DFT results

formula & space group & case & measured & method & volume per atom [Å³/atom] \\
\hline
PdGa & Pm-3m, #221 & - & PdGa (P213): volume 14.68 Å³/atom (295 K, diffraction) & HSE06 hybrid DFT & 14.7 \\
Sc2SeP & R-3m, #166 & - & - & SOGGA & 18.8 \\
Mo2STe3 & P-3m1, #164 & (0001) in-plane biaxial strain of -2% & - & r2SCAN+rVV10 & 22.9 \\
CaGa4 & I4/mmm, #139 & - & - & vdW-DF & 22.5 \\
In3AsS3 & Cm, #8 & +1.5% uniaxial strain parallel to [001] & - & AM05 & 28.8 \\
B7AlN4P4 & P3m1, #156 & - & - & r2SCAN meta-GGA & 9.4 \\
Ca3GaN & Pm-3m & - & - & vdW-DF3-opt1 & 22.2 \\
La2AgCu & Amm2, #38 & - & - & DFT-LDA & 24.6 \\
RbNaZn2Sb2 & P-3m1, #164 & - & - & HSE06 hybrid DFT & 29.9 \\
GaAl5P5As & Cm, #8 & (001) in-plane biaxial strain of -1% & - & r2SCAN meta-GGA & 20.6 \\
Ti & Fm-3m & - & Ti (P63/mmc): volume 17.64 Å³/atom (diffraction) & DFT-LDA & 16.0 \\
BeAg2GeTe3Se & P1 & -1.5% biaxial strain in the (001) plane & - & HSE06 hybrid DFT & 26.9 \\
LiRh2Ge & Fm-3m, #225 & - & - & DFT (PBEsol) & 12.4 \\
Mg6InAl & Amm2, #38 & - & - & DFT (PBEsol) & 21.5 \\
Y2IrSi & Amm2, #38 & - & - & HISS & 22.0 \\
In3GaP2Sb2 & Cm, #8 & - & - & HISS+SOC & 28.1 \\